DFT results

Q: What does r²SCAN give for MgSnO3 (space group I4/mcm)?
A: The computed band gap is 2.06 eV.
Experiment gives MgSnO3 (phase not stated) an optical gap of 3.38 eV (film, direct allowed, spray-deposited from 1:1 Mg:Sn solution, annealed at 500 C, Tauc plot).

Q: What does PBE+D3(BJ) give for rhombohedral In$_{5}$PAs$_{4}$ (space group R3m)?
A: The lowest optical phonon at the zone centre (negative if imaginary) is 30.75 cm⁻¹.

Q: What does GGA-PBE give for orthorhombic Au$_{2}$PbP$_{2}$ (space group Cmcm) (biaxially strained by +1.5% in the (010) plane)?
A: The lattice constant a is 3.367 Å, the lattice constant b is 11.45 Å, the lattice constant c is 11.50 Å, the density is 9.935 g/cm³, the mean distance to the nearest neighbour is 2.436 Å and the shortest distance from P to its first shell of neighbours is 2.255 Å.
When Au2PbP2 (Cmcm) is measured, a = 3.236, b = 11.371, c = 11.218 Å (X-ray diffraction, on the paper's own axes).

Task: estimate the LAK result for tetragonal TiWO$_{5}$ (space group I4mm) (remark: doubtful).
Answer: hole mass (harmonic mean over directions) 1.457 m_e